Calculated properties

[HSE06] ScNi5 in F-43m, biaxial ε_∥ = +0.8%, (111) plane (remark: without LO-TO splitting): highest zone-center phonon frequency = 391 cm-1
[r2SCAN] LiYS2 in I4_1/amd, biaxial ε_∥ = -1.6%, (001) plane (remark: without LO-TO splitting): highest zone-center phonon frequency = 323 cm-1
[r2SCAN] LiTaO2 in P6_3/mmc (remark: without LO-TO splitting): highest zone-center phonon frequency = 694 cm-1
[Stillinger-Weber (force field)] HgZn2SeTe2 in Imm2 (remark: without LO-TO splitting): highest zone-center phonon frequency = 304 cm-1
[PBEsol] LuAu2GaS4 in I-4 (remark: without LO-TO splitting): highest zone-center phonon frequency = 345 cm-1
[PBEsol] Hg4STe3 in Cm, lattice parameters set to Cd4STe3 values (remark: without LO-TO splitting): highest zone-center phonon frequency = 250 cm-1
[r2SCAN] Cd2Sn2S3Se in R3m (remark: without LO-TO splitting): highest zone-center phonon frequency = 244 cm-1
[GFN1-xTB (tight binding)] PbTe in P63/mmc, +1.2% biaxial strain in the (11-20) plane (remark: without LO-TO splitting): highest zone-center phonon frequency = 161 cm-1; vs measured: unstrained PbTe (Fm-3m): highest zone-centre phonon 31.7 cm⁻¹ (a transverse optical mode, at 300 K)
[HSE06] Pb4SSe2Te in R3m (remark: without LO-TO splitting): highest zone-center phonon frequency = 200 cm-1
[HSE12+SOC] MoRh2Zn in P4/mmm (remark: without LO-TO splitting): highest zone-center phonon frequency = 253 cm-1
[r2SCAN] CrIr3 in Pm-3m (remark: without LO-TO splitting): highest zone-center phonon frequency = 196 cm-1
[PBEsol] TaRu2Cu in Fm-3m (remark: without LO-TO splitting): highest zone-center phonon frequency = 201 cm-1